According to PBEsol, Zn2HfSnO6 (R3) (+2% biaxial strain in the (0001) plane) has a V/N of 11.7 Å³/atom.
According to PET-OMAD-S (machine-learned potential), elemental gallium-II (I-43d) has a V/N of 17.7 Å³/atom. In the lab, Ga (Cmcm) shows a volume of 18.63 Å³/atom (220 K, diffraction).
At the PW91 level, cubic perovskite lead hafnium oxide shows a V/N of 14.4 Å³/atom. In experiments on PbHfO3 (Pbam), the volume is 13.97 Å³/atom (diffraction).
According to SevenNet-l3i5+D3(BJ) (machine-learned potential), Rh2O3(II)-type diindium trioxide has a V/N of 12.6 Å³/atom. Measurements on In2O3 (R-3c) find a volume of 12.61 Å³/atom (diffraction).
At the r²SCAN+D3(BJ) level, MgPb (P4/mmm) ((001) plane strained biaxially by +1.2%) (remark: doubtful: it relaxed to a cell whose proportions differ from the given one's by over 8%) shows a V/N of 25.1 Å³/atom.
According to MACE-MPA-0 (machine-learned potential), vacancy-ordered double perovskite rubidium chloroplatinate has a V/N of 30.9 Å³/atom. When Rb2PtCl6 (Fm-3m) is measured, the volume is 26.81 Å³/atom (diffraction).
At the PBE level, CaLaCu4Ge4 (C2/m) shows a V/N of 18.1 Å³/atom.
At the PBE level, CoNi3Pt8 (Pm-3m) shows a V/N of 16.0 Å³/atom.
According to PBE+D3(BJ), beta-LiAl (Fd-3m) (+3% uniaxial strain along [001]) has a V/N of 15.4 Å³/atom.
At the PBEsol level, HfTi3O8 (P-4m2) shows a V/N of 11.9 Å³/atom.
At the PBE level, CdPbAs2 (P-4m2) (under 4 GPa) shows a V/N of 28.8 Å³/atom.
At the PET-MAD-S 1.6+D3(BJ) (machine-learned potential) level, AlBN2 (Imm2) (under uniaxial strain of +1.6% in the [010] direction) shows a V/N of 10.1 Å³/atom.